First-principles data

LDA run on Co4AlFe3 [Im-3m] (remark: doubtful: the average over energy may be far from the value at the Fermi level itself, and can even change the other way) finished: mean density of states in a window of roughly ±0.4 eV centred on EF = 0.853 states/eV per atom, spin polarisation in the vicinity of the Fermi level = -36.25 %
PBE+rVV10L run on InAl2As3 [P3m1], neutral aluminum vacancy (site 2 of 2), 24-atom supercell (remark: doubtful) finished: total magnetic moment per cell = 0.480 Bohr magnetons, maximum atom-resolved spin moment = 0.042 Bohr magnetons
vdW-DF2 run on FeSi-type OsSi, (0 0 1) surface plane, t_film = 9.6 Å finished: workfunction = 4.9 eV
GGA-PBEsol run on ZrO2 [Pca21] (remark: doubtful: it includes the strain energy of another functional's geometry) finished: E_form = -3.5 eV atom⁻¹ [experimental value: ZrO2 (phase not stated): formation enthalpy -1090 kJ/mol, or -3.78 eV/atom (298 K)]
PET-MAD-S 1.6 (machine-learned potential) run on InAuPdSn [P3m1] finished: elastic tensor component C44 = 44.29 GPa, Voigt-Reuss-Hill Poisson ratio ν_VRH = 0.379
GGA-PBE run on Hg2As3I [C2/c] (remark: without LO-TO splitting) finished: highest-frequency Γ mode without LO–TO splitting = 247 cm⁻¹
vdW-DF-C09 run on LaCuOSe [P4/nmm], (1 0 0) surface plane, t_film = 8.0 Å finished: electron affinity (EA) = 2.3 eV
GGA-PBE run on L11 PtCu [R-3m], (11-20) surface, 5.5 Å film finished: E_surf = 1.9 J/m^2
GGA-PBE run on ZnSnO3 [P2/c], aluminum substitutional on tin, dopant: Al, 25% finished: lattice parameter a = 8.030 angstrom, b-axis lattice constant = 5.206 angstrom, unit cell dimension c = 5.328 angstrom, average of the 6 shortest interatomic distances from the doping site = 2.018 angstrom, relative change in volume per atom = -4.900 %
LDA run on Zn5S3Se2 [C2], (1 0 0) surface plane, t_film = 13.0 Å finished: electron affinity (EA) = 4.4 eV
GGA-PBE run on Li2MgTl [Fm-3m], zinc substitutional on thallium, dopant: Zn, 25% (remark: doubtful) finished: mean density of states in a window of roughly ±0.4 eV centred on EF = 0.339 states/eV per atom
WC run on In2BrCl, isolated sheet (remark: doubtful: it includes the strain energy of another functional's geometry) finished: ΔE_mix vs. isostructural 2D InCl and 2D InBr = 7.865 meV atom⁻¹
HSE06@PBE run on strontiofluorite (SrF2), (1 1 0) surface plane, t_film = 4.1 Å finished: electron affinity (EA) = 1.0 eV
GGA-PBEsol run on AsP [R3m], (11-20) surface plane, t_film = 5.4 Å finished: E_surf = 0.7 J/m^2
PET-MAD-S 1.6+D3(BJ) (machine-learned potential) run on Bi4TeS5, sheet finished: E_form = -0.4 eV atom⁻¹
GGA-PBE run on Au3AsS3 [R3c], antimony substitutional on arsenic, 1 out of 4 (remark: doubtful: it includes the strain energy of another functional's geometry) finished: energy of substitution = -0.3 eV
MACE-MPA-0+D3(BJ) (machine-learned potential) run on GaAl4P5 [I-4m2] finished: atomic volume = 20 Å³ per atom
LDA run on ScTiN2 [Pmmn] finished: atomic volume = 10 Å³ per atom
GGA-PBEsol run on beta-Sn3N4 [P63/m], (0001) surface, 5.2 Å film finished: ionisation energy = 5.7 eV [experimental value: Sn3N4 (Fd-3m): ionisation energy 5.9 eV (film)]
PBE+D3(BJ) run on BiSbSTe2 [R3m] finished: directional harmonic mean hole mass ⟨1/mh*⟩⁻¹ = 0.136 m_0
GGA-PBE run on cubic AlF3, titanium substitutional on aluminum, 1 out of 8 finished: lattice parameter a = 3.649 angstrom, average of the 6 shortest interatomic distances from the doping site = 1.957 angstrom
GGA-PBE run on ThCr2Si2-type BaCo2As2, zinc substitutional on cobalt, dopant: Zn, 25% finished: mean density of states in a window of roughly ±0.4 eV centred on EF = 0.780 states/eV per atom, spin polarisation in the vicinity of the Fermi level = -4.59 %, total magnetic moment per cell = 1.911 Bohr magnetons, maximum atom-resolved spin moment = 0.666 Bohr magnetons
GGA-PBE run on CdZnO2 [P3m1], neutral cadmium vacancy, 36-atom supercell (remark: doubtful: the moment doesn't fit the electron count, so bands are partly filled on this k-mesh) finished: total magnetic moment per cell = 1.889 Bohr magnetons, maximum atom-resolved spin moment = 0.268 Bohr magnetons
LDA run on HfTiC2 [R-3m], neutral hafnium vacancy, 28-atom supercell finished: mean density of states in a window of roughly ±0.4 eV centred on EF = 0.281 states/eV per atom
GGA-PBEsol run on ScTaH2 [Pmmm], neutral carbon in an interstitial position, relative to the pure elements, supercell of 32 atoms finished: formation enthalpy = 0.2 eV
r2SCAN+D3(BJ) run on Sb4SSe2Te3 [Cm], sheet, 2 layers (remark: doubtful) finished: electron affinity (EA) = 4.6 eV
GGA-PBE run on YSc4N5 [R-3m], silicon substitutional on nitrogen (site 2 of 3), 1 out of 15 finished: calculated ε(lowest unoccupied) − ε(highest occupied) = 0.000 eV
GGA-PBE run on BaZrO3 [I4/mcm], (1 0 0) surface plane, t_film = 6.0 Å finished: E_surf = 0.9 J/m^2
GGA-PBEsol run on ScInSb2Te6, neutral indium on the antimony site (site 1 of 2) in a sheet, relative to the pure elements, supercell of 20 atoms finished: formation enthalpy = -0.2 eV
GGA-PBE run on GaP, neutral gallium vacancy, in the phosphorus-rich limit, using a cell of 32 atoms (remark: doubtful: it includes the strain energy of another functional's geometry) finished: formation enthalpy = 3.2 eV
GGA-PBEsol run on MgSiAs2O8 [Amm2] finished: calculated widest DOS gap near the Fermi level EF = 2.027 eV, calculated ε(lowest unoccupied) − ε(highest occupied) = 2.027 eV
LDA run on SnSi4Ge5 [Cm] finished: lattice parameter a = 13.15 angstrom, b-axis lattice constant = 3.966 angstrom, unit cell dimension c = 9.721 angstrom